{"compound": "HfTe5", "space_group": "Cmcm", "method": "M06-SX", "calculated band gap E_g [eV]": 0.00, "lab value": "band gap 0.01 eV (single crystal, 15 K, ARPES)"}
{"compound": "AuLa", "space_group": "No. 166", "method": "HSE", "remark": "doubtful: it includes the strain energy of another functional's geometry", "E − E(Pnma) [meV/atom]": 167.2}
{"compound": "PtTi", "space_group": "No. 123", "method": "EAM (force field)", "V/N [Å^3/atom]": 16.1, "lab value": "PtTi (Pm-3m): volume 16.26 Å³/atom (diffraction)"}
{"compound": "Cu2IrMn3Si6", "space_group": "No. 12", "method": "AM05", "remark": "doubtful: it includes the strain energy of another functional's geometry", "formation energy [eV per atom]": -0.30}
{"compound": "ordered Cd0.4Zn0.6Se", "space_group": "No. 119", "method": "SG4", "remark": "doubtful: it includes the strain energy of another functional's geometry", "formation energy [eV per atom]": -0.57}
{"compound": "MoPtSnTe6", "space_group": "No. 156", "method": "rev-vdW-DF2", "V/N [Å^3/atom]": 27.3}
{"compound": "C7H5IO2", "space_group": "No. 4", "method": "rVV10", "electron effective mass [m_0]": 4.20}
{"compound": "Li5Pt", "space_group": "No. 12", "method": "SevenNet-0 (machine-learned potential)", "V/N [Å^3/atom]": 16.6}